Computed values

[GFN1-xTB (tight binding)] zinc-blende BP (F-43m), -0.5% uniaxial strain along [111]: average volume per atom = 12 Å³/atom; vs experimental value: unstrained BP (F-43m): volume = 11.77 Å³/atom (diffraction)
[r2SCAN+rVV10] KTaSe3 (Pm-3m): average volume per atom = 26 Å³/atom
[r2SCAN] BaSn (No. 63): average volume per atom = 40 Å³/atom; vs experimental value: volume = 38.53 Å³/atom (diffraction)
[PBEsol] LaRuGa (No. 129): average volume per atom = 22 Å³/atom
[PET-OMAD-S (machine-learned potential)] half-Heusler TiNiSn (F-43m): average volume per atom = 17 Å³/atom; vs experimental value: volume = 17.47 Å³/atom (diffraction)
[PET-OMAD-S (machine-learned potential)] Mo3Ni (Pm-3m): average volume per atom = 14 Å³/atom
[PBE] antifluorite Rb2Se (Fm-3m): average volume per atom = 45 Å³/atom; vs experimental value: volume = 42.97 Å³/atom (diffraction)
[PBEsol] antifluorite Na2Te, under biaxial strain of -0.8% in the (001) plane: average volume per atom = 31 Å³/atom; vs experimental value: unstrained Na2Te (Fm-3m): volume = 32.42 Å³/atom (diffraction)
[PET-OMAD-S (machine-learned potential)] HInO2 (No. 31): average volume per atom = 10 Å³/atom; vs experimental value: volume = 9.80 Å³/atom (diffraction)
[WC] zinc blende ZnS (No. 216), at a pressure of 1.5 GPa: average volume per atom = 19 Å³/atom; vs experimental value: ZnS (F-43m) at ambient pressure: volume = 20.51 Å³/atom (diffraction)
[PBEsol] 2H-AlN, at a pressure of 15 GPa: average volume per atom = 10 Å³/atom; vs experimental value: AlN (P63mc) at ambient pressure: volume = 10.43 Å³/atom (diffraction)
[PBE] Y2Si (No. 166): average volume per atom = 30 Å³/atom
[PET-OMat-S (machine-learned potential)] cristobalite-type BAsO4, at a pressure of 5 GPa: average volume per atom = 11 Å³/atom; vs experimental value: BAsO4 (I-4) at ambient pressure: volume = 11.26 Å³/atom (diffraction)
[r2SCAN] K3AuO (No. 221): average volume per atom = 29 Å³/atom; vs experimental value: volume = 28.78 Å³/atom (diffraction)
[PBEsol] GaBP2 (No. 156), under biaxial strain of -1% in the (0001) plane: average volume per atom = 15 Å³/atom
[PBEsol] tetragonal LiInO2: average volume per atom = 11 Å³/atom
[MACE-MPA-0 (machine-learned potential)] In2AlN3 (No. 156): average volume per atom = 14 Å³/atom
[vdW-DF-cx] TaNbP2 (No. 123): average volume per atom = 16 Å³/atom
[PET-OMAD-S (machine-learned potential)] LiBaSb (No. 194): average volume per atom = 31 Å³/atom; vs experimental value: volume = 31.22 Å³/atom (293 K, diffraction)
[PBE] W3Ag (No. 65): average volume per atom = 16 Å³/atom
[PBEsol] rock salt ScN (No. 225): average volume per atom = 11 Å³/atom; vs experimental value: volume = 11.46 Å³/atom (diffraction)
[LDA] Rb3TaO8 (No. 121): average volume per atom = 15 Å³/atom; vs experimental value: volume = 16.76 Å³/atom (diffraction)
[PBEsol] A15 Ta3Au (Pm-3n): average volume per atom = 17 Å³/atom; vs experimental value: volume = 17.78 Å³/atom (diffraction)
[LDA] Cs2NaVCl6 (No. 225): average volume per atom = 25 Å³/atom; vs experimental value: volume = 27.72 Å³/atom (296 K, diffraction)